formula & symmetry & functional & remark & formation energy per atom [eV per atom] & measured \\
\hline
MoWTe4 & P-6m2 & GGA-PBE & doubtful: it includes the strain energy of another functional's geometry & -0.18 & - \\
Rh$_{4}$Ti$_{3}$Al & Im-3m, no. 229 & GGA-PBE & - & -0.79 & - \\
Fe5Mn & P-3m1 & MACE-MPA-0 (machine-learned potential) & - & 0.09 & - \\
ScAlN$_{2}$ & P4/mmm, no. 123 & GGA-PBE & - & -1.41 & - \\
Fe$_{2}$PtNi & Pmmm, no. 47 & GGA-PBEsol & - & -0.12 & - \\
CdIn$_{2}$SnO$_{6}$ & P-6m2, no. 187 & SCAN & doubtful: it includes the strain energy of another functional's geometry & -1.52 & - \\
TiNbO4 & P-4m2 & GGA-PBE & - & -2.67 & - \\
Sc2GaN3 & Immm & rVV10 & doubtful: it includes the strain energy of another functional's geometry & -1.32 & - \\
Pb$_{2}$SiN$_{2}$Cl$_{2}$ & C2/m, no. 12 & rVV10 & doubtful: it includes the strain energy of another functional's geometry & -0.48 & - \\
Ru$_{2}$Nb$_{3}$C$_{2}$N$_{3}$ & Amm2, no. 38 & GGA-PBE & - & -0.29 & - \\
CoNi & P6$_{3}$/mmc, no. 194 & r²SCAN & - & 0.00 & - \\
Mn2SbFeO6 & P21/c & PBE+U & - & -1.91 & - \\
Dy2CoGe2 & C2/m & GGA-PBE & - & -0.75 & - \\
LiPSe$_{2}$ & Cc, no. 9 & GGA-PBE & - & -0.52 & - \\
AgMg & R-3m, no. 166 & MACE-MPA-0 (machine-learned potential) & - & -0.13 & AgMg (Pm-3m): formation enthalpy -36.9 kJ/mol, or -0.191 eV per atom (at 273 K, by solution calorimetry) \\
GaB$_{3}$N$_{3}$As & Cm, no. 8 & PBE+D3(BJ) & - & -0.18 & - \\
Co$_{3}$Ag$_{3}$Sn$_{2}$ & R-3m, no. 166 & PET-OMat-S (machine-learned potential) & - & 0.19 & - \\
high-temperature Ru$_{2}$Ge$_{3}$ & - & GGA-PBE & doubtful: it includes the strain energy of another functional's geometry & -0.33 & - \\
CuZn$_{2}$O$_{3}$ & Imm2, no. 44 & GGA-PBE & - & -1.05 & - \\
ZnGeO$_{2}$ & P4/nmm, no. 129 & rVV10 & - & -1.16 & - \\
Cr$_{6}$GaBi & P-6m2, no. 187 & GGA-PBE & - & 0.40 & - \\
vanadium dioxide(B) & - & GGA-PBE & - & -2.39 & V2O4 (P21/c): formation enthalpy -342 kcal/mol (298 K) \\
MnFe3Pt2Pd2 & Pmmm & MACE-MPA-0 (machine-learned potential) & - & -0.14 & - \\
AgAs$_{2}$ & Pnnm, no. 58 & r²SCAN & doubtful: it includes the strain energy of another functional's geometry & 0.16 & - \\